| Crystal | Space group | Functional | Bulk modulus B [GPa] | experiment |
|---|---|---|---|---|
| LiGdPtSn | F-43m | r²SCAN | 100 | - |
| tetragonal UNTe | P4/nmm | r²SCAN | 40 | - |
| orthorhombic Y₃CuS₂ | Immm | r²SCAN | 83 | - |
| matlockite-type SrBrF | P4/nmm | r²SCAN | 42 | bulk modulus 51 GPa |
| orthorhombic EuF₃ | - | r²SCAN | 121 | - |
| tetragonal Zr₂NiPtCu₂In₂ | P4̄m2 | r²SCAN | 148 | - |
| monoclinic C₈H₆BrNS₂ | P2₁ | r²SCAN+rVV10 | 13 | - |
| orthorhombic Na₄P₃ | Cmcm | r²SCAN | 30 | - |
| Ba4Y2Fe2O11 | Pmc21 | r²SCAN+U | 101 | - |
| monoclinic Ba(C₂H₂O₄)(C₂O₄)·2H₂O | C2/c | r²SCAN+rVV10 | 34 | - |
| tetragonal HfTi₂AlC | P4/mmm | r²SCAN | 159 | - |
| orthorhombic Y₆Mg₅Al | Cmmm | r²SCAN | 47 | - |
| tetragonal Y₂GeMoO₈ | I4̄ | r²SCAN | 155 | - |
| tetragonal CaLa₁₄Mg | P4/mmm | r²SCAN | 21 | - |
| orthorhombic TaPtSi | Pnma | r²SCAN | 240 | - |
| monoclinic RuPS | P2₁ | r²SCAN | 180 | - |